How well do first-principles methods describe Tl3VSe4 (I-43m)?

Highest zone-center phonon (calculated without LO-TO splitting): lab: 366 cm⁻¹ (at 300 K, by Raman spectroscopy) | calculated: r2SCAN 374.2 cm⁻¹; r2SCAN+rVV10 376 cm⁻¹; PBEsol 373.1 cm⁻¹; PBE 360.7 cm⁻¹